LAK run on InAl3AsSb3 (space group R3m) (remark: doubtful: it includes the strain energy of another functional's geometry) finished: enthalpy of formation = -0.27 eV per atom
PET-OMat-S (machine-learned potential) run on Y2Sc3AlN6 (space group Cm) finished: enthalpy of formation = -1.67 eV per atom
r²SCAN run on Al3InPAs2Sb (space group Amm2) finished: enthalpy of formation = -0.15 eV per atom
PET-OMAD-S+D3(BJ) (machine-learned potential) run on In2SeS (space group P3m1), freestanding sheet, thickness 1 layer finished: enthalpy of formation = -0.40 eV per atom
revTPSS run on H2Zn4AsPO10 (space group P1) (remark: doubtful: it includes the strain energy of another functional's geometry) finished: enthalpy of formation = -1.47 eV per atom
r²SCAN run on ThPdSn (space group F-43m) finished: enthalpy of formation = -0.96 eV per atom
r²SCAN run on SiGe3O8 (space group C2) finished: enthalpy of formation = -2.06 eV per atom
PET-MAD-S 1.6 (machine-learned potential) run on Cs2Te (space group Pnma) finished: enthalpy of formation = -1.25 eV per atom [experiment: formation enthalpy -363 kJ/mol, or -1.254 eV per atom (at 298.15 K, by solution calorimetry)]
MACE-MPA-0 (machine-learned potential) run on RbK2TaO8 (space group I-4) finished: enthalpy of formation = -1.61 eV per atom
PBE run on SrAgAu4 (space group Cmmm) finished: enthalpy of formation = -0.44 eV per atom
PBE+D3 run on MgCdZn2S4 (space group R3m) (remark: doubtful: it includes the strain energy of another functional's geometry) finished: enthalpy of formation = -0.98 eV per atom
PBE run on NbAsP (space group C2/m) finished: enthalpy of formation = -0.62 eV per atom